DFT results

## InAlSeS2 in Cmc2_1
r²SCAN+rVV10 results
net magnetization: 0.00 Bohr magnetons per atom

## ordered CuBSe1.5S0.5 in C2
HSE results
computed bandgap: 2.36 eV

## MgZn3O4 in Cm
r²SCAN results
electronic contribution to the dielectric constant: 3.81
wavenumber of the lowest optical phonon at the Γ point: 102 cm-1
highest Γ-point phonon frequency including LO–TO splitting: 632 cm-1
mean polar phonon frequency: 404 cm-1

## MgNi9O10 in P-1
r²SCAN+U results
wavenumber of the lowest optical phonon at the Γ point: 172 cm-1

## NbI2Br2 in Immm
phonons at Γ and the response to a field (r²SCAN+rVV10) results
ε_s (AMSET input): 8.7
effective polar optical phonon energy: 20 meV

## Y3VO6 in Ia-3
HSE06, on the structure from r²SCAN+U, of the electrons alone, at long wavelengths results
RI: 1.957
linear birefringence: 0.000

## CrUO4 in Pbcn
r²SCAN results
rigidity modulus: 73 GPa
modulus of elasticity: 194 GPa

## Sr2SnBi2 in Cmc2_1
DFT-LDA results
rigidity modulus: 14 GPa
modulus of elasticity: 36 GPa

## AlGeTe3 in P-31m
Meep, on r²SCAN with the gap of HSE06 results
wire-grid polarizer extinction ratio at 193 nm: 21.8 dB
wire-grid transmittance T at λ = 193 nm: 34 %

## Ag7Sn in Fm-3m
r²SCAN+rVV10 results
average interband ε_2 from 800 to 2500 nm: 56.6
spectrally averaged (700–1350 nm) volume-normalised absorption of a small nanosphere in water: 1.9 μm² per μm³
spectrally averaged (400–700 nm) volume-normalised absorption of a small nanosphere in water: 21.5 μm² per μm³

## RbReO4 in I41/a, (001) surface
r²SCAN results
E_surf: 0.18 J m-2

## MgCr2O4 (magnesium chromite) in Fd-3m
r²SCAN+U+rVV10 results
volume per atom: 10.3 Å^3/atom
experiment: volume = 10.33 Å³/atom (diffraction)

## Al8SbP7 in F-43m, (311) surface
r²SCAN results
E_surf: 1.17 J m-2

## BiSe2 (bismuth diselenide) in C2/m, temperature: 300
Boltzmann equation in PET-OMAD, on a structure that the potential relaxed and DFT didn't results
mean free path above which phonons carry half of the heat at room temperature (Boltzmann transport, machine-learned potential): 7.9 nm

## Co3InSn2(10-10) slab in P6/mmm
r²SCAN+rVV10 results
E_surf: 1.64 J m-2

## Ag2CdSnSe2S2(110) slab in C2
r²SCAN results
E_surf: 0.33 J m-2

## Y3ScS6 in Pnnm
r²SCAN results
net magnetization: 0.00 Bohr magnetons per atom

## CdBe4Te5 in I-4m2, temperature: 300
HSE results
highest principal lattice thermal conductivity at room temperature from the Peierls–Boltzmann equation with the HSE06 hybrid functional: 15.40 W/(m K)
isotropic average of κ_l at room temperature in the absence of isotopic disorder (HSE06 Boltzmann transport calculation): 13.51 W/(m K)
relative contribution of four-phonon processes to the scattering of heat-carrying modes at room temperature, from the Boltzmann transport equation with HSE06: 9.2 %
mean free path above which phonons carry half of the heat at room temperature (Boltzmann transport, HSE06): 63.1 nm
BTE-calculated a-axis lattice thermal conductivity κ_L at room temperature at the HSE06 level: 15.40 W/(m K)
BTE-calculated LTC along the b axis at room temperature using HSE06: 15.40 W/(m K)

## FeVSbO6 in P4_2nm
r²SCAN+U+rVV10 results
net magnetization: 0.00 Bohr magnetons per atom

## ordered AlAs0.5P0.5 in P-4m2
an independent-particle absorption spectrum (r²SCAN, shifted to HSE06's gap) results
computed energy of the absorption threshold above the fundamental gap: 1.78 eV
birefringence at a wavelength of 589 nm: 0.008
refractive index at 589 nm: 2.96

## La2Te in Pnma
r²SCAN+rVV10 results
E_f: -1.14 eV per atom

## TaV2C in P-3m1
r²SCAN results
volume per atom: 12.8 Å^3/atom

## K2Sb3S6 in C2/m, wavelength: 633, thickness: 10
r²SCAN+rVV10, from the optical spectrum results
intraband plasma frequency: 1.79 eV

## Mg2Sn9O13 in C2/m
r²SCAN results
volume per atom: 15.1 Å^3/atom

## ZnAlPS in R3m
PBEsol, with HSE06's band energies results
electron mobility weighted by the density-of-states effective mass to the power 3/2: 160 cm²/Vs
μ_e along c: 210 cm²/Vs

## CaMg2F6 in P4_2/mnm
r²SCAN results
electronic contribution to the dielectric constant: 2.00
wavenumber of the lowest optical phonon at the Γ point: 61 cm-1
highest Γ-point phonon frequency including LO–TO splitting: 578 cm-1

## rhombohedral LaAlO3 in R-3c
G₀W₀@r²SCAN (with r²SCAN's spin-orbit coupling added) results
computed direct bandgap E_g,dir (G0W0 with SOC): 6.12 eV
computed energy of the minimum direct gap above E_g in G₀W₀ with SO coupling: 0.07 eV

## ordered Mg0.25Hg0.25Zn0.5S in I-4
HSE results
computed bandgap: 2.59 eV

## Cd2SiO4 in Pnma
HSE results
volume per atom: 15.7 Å^3/atom

## AuSi in Cmcm
r²SCAN results
Δω = ω(compressed) − ω_0 of the highest Raman-active mode at 1% linear compression: 4.97 cm-1

## Hg3TeSe2 in Cc
r²SCAN+rVV10 results
bulk modulus B_0: 49 GPa

## Y3N2 in R-3m
r²SCAN results
E_f: -1.54 eV per atom